Simulation summary

crystal  symmetry  system  method  volume per atom [Å3/atom]  observed
Ag2SbAsO6  Imma, orthorhombic  -  r2SCAN  12.4  -
VF5  P-4  -  r2SCAN+rVV10  29.7  VF5 (Pnma): volume = 14.16 Å³/atom (diffraction)
K6MnSb5S12  C2, monoclinic  -  r2SCAN+rVV10  28.4  -
GeSiB5  P2_1/c, monoclinic  -  r2SCAN  10.8  -
DyZnAsO  P6_3mc, hexagonal  -  HSE06  17.7  -
KErTe2  R-3m  -  r2SCAN+rVV10  34.2  volume = 34.06 Å³/atom (diffraction)
V16Mo16O87Se  R3m, rhombohedral  -  r2SCAN+rVV10  14.0  -
ZnGe(BO3)2  R-3  -  r2SCAN  8.7  -
Ge2Si5H2  Pm, monoclinic  -  r2SCAN+D4  22.6  -
Mg7Sc14Ti2Te28Se4  Cm, monoclinic  -  r2SCAN+rVV10  30.4  -
potassium titanium arsenide (K2TiAs2)  Ibam, orthorhombic  -  r2SCAN+rVV10  30.7  -
barium silver aluminum selenide (Ba7AgAl17Se32)  P1, triclinic  -  r2SCAN  29.1  -
zinc hafnium nitride (Zn19Hf20N40)  Cm, monoclinic  -  r2SCAN  12.2  -
titanium niobium mercury boride (TiNbHgB3)  P-3m1, trigonal  -  r2SCAN  11.6  -
SbTe2  C2/m  -  r2SCAN+D4  33.7  -
Y6PtCu23Zn6 intermetallic  P3m1, trigonal  -  PBEsol  14.3  -
beryllium oxide (BeO)  Pm-3n, cubic  -  r2SCAN  8.4  BeO (P63mc): volume = 6.90 Å³/atom (diffraction)
actinium germanide (AcGe2)  P6/mmm, hexagonal  -  r2SCAN+rVV10  26.0  -
Fe4GaAs  P-62m  -  r2SCAN  15.8  -
Zr2SiAsSe2  Pmmm, orthorhombic  -  r2SCAN  20.5  -
Ni5Mo2TeO14  R3  -  r2SCAN+U+rVV10  11.8  -
AuGaO2  R-3m  -  HSE06+D3  11.7  -
magnesium sulfide (MgS)  P4, tetragonal  -  r2SCAN  18.1  MgS (Fm-3m): volume = 17.61 Å³/atom (diffraction)
RhAsSe  Pca21  -  r2SCAN+rVV10  17.6  -
Ba2Ti3VAs4O2  Cmmm, orthorhombic  -  r2SCAN  19.9  -
nickel zinc silicide (Ni2ZnSi3)  P-4m2, tetragonal  nonmagnetic calculation  r2SCAN  13.2  -
AlRhO3  R-3  -  r2SCAN  9.6  -
Ta2RhAu intermetallic  P4/nmm, tetragonal  -  r2SCAN  16.6  -
CuZr8N8S5  R3m  -  r2SCAN  14.7  -
Ni2Sc2O7  Fd-3m  -  r2SCAN  9.6  -
SrCa3GeSi  P21/m  -  HSE06  29.3  -
ordered MgSe0.2S0.8  C2/m, monoclinic  -  HSE06+D3  17.2  -